crystal; symmetry; case; method; cell volume per atom [Å³/atom]; measured
trigonal MgZn₂O₃ (magnesium zinc oxide); P3m1, #156; at 5 GPa; PET-OMAD-S+D3(BJ) (machine-learned potential); 11; -
rhombohedral InGa₂BSb₄; R3m, #160; -; r2SCAN; 28; -
trigonal MoSi₄C₅; P3m1, #156; -; r2SCAN+SOC; 11; -
rhombohedral Hg₅Se₂Te₃; R3m, #160; -0.75% uniaxial strain along [1-100]; PBEsol; 32; -
monoclinic Mg₂AsP₃; C2, #5; -; LDA; 22; -
monoclinic Nb-Rh compound NbRh; P2/m, #10; -; PBEsol; 15; NbRh (P4/mmm): volume = 15.38 Å³/atom (diffraction)
CsNbI6; R-3m; -; r2SCAN; 50; -
Rh2CuGa; Fm-3m; -; PBEsol; 13; -
orthorhombic Ag-Li compound Ag₅Li; Pmmm, #47; -; LDA; 16; -
cubic V-Mo-Cr compound V₂MoCr; Fm3̄m, #225; -; HISS; 13; -
monoclinic LaCuO₂ (lanthanum copper oxide); C2/m, #12; -; HSE06; 18; LaCuO2 (R-3m): volume = 18.10 Å³/atom (diffraction)
rhombohedral LaScIn₂O₆ (lanthanum scandium indium oxide); R3̄, #148; -; r2SCAN; 15; -
monoclinic Pb₄Ge₂S₃Se₃; C2/m, #12; -; HSE06; 26; -
rhombohedral bismuth telluride; R3̄m, #166; -1.2% uniaxial strain along [1-100]; r2SCAN+D4; 35; unstrained Bi2Te3 (R-3m): volume = 33.95 Å³/atom (diffraction)
IBrCl2; P-1; at 8 GPa; rVV10; 25; -
Ba2ZrGeO6; Fm-3m; -; rigid-ion Morse (force field); 13; -
trigonal Ga₃As₂Sb; P3m1, #156; -; r2SCAN-L; 25; -
Ag2ZnPbTe4; I-42m; at 3 GPa; PBEsol; 30; -
monoclinic Ga₂InNSbAs; Cm, #8; -; PBEsol; 21; -
monoclinic FrTlIBr; P2/m, #10; -; B3PW91; 50; -
rhombohedral BeZn₃STe₃; R3m, #160; -; r2SCAN; 25; -
trigonal SnSi₃ (tin silicide); P3m1, #156; -2% uniaxial strain along [0001]; MS2; 23; -
Al2AsSb; Pmm2; -; PBEsol; 26; -
rhombohedral Sc₆CoO₁₂ (scandium cobalt oxide); R3̄, #148; -; PBEsol; 11; -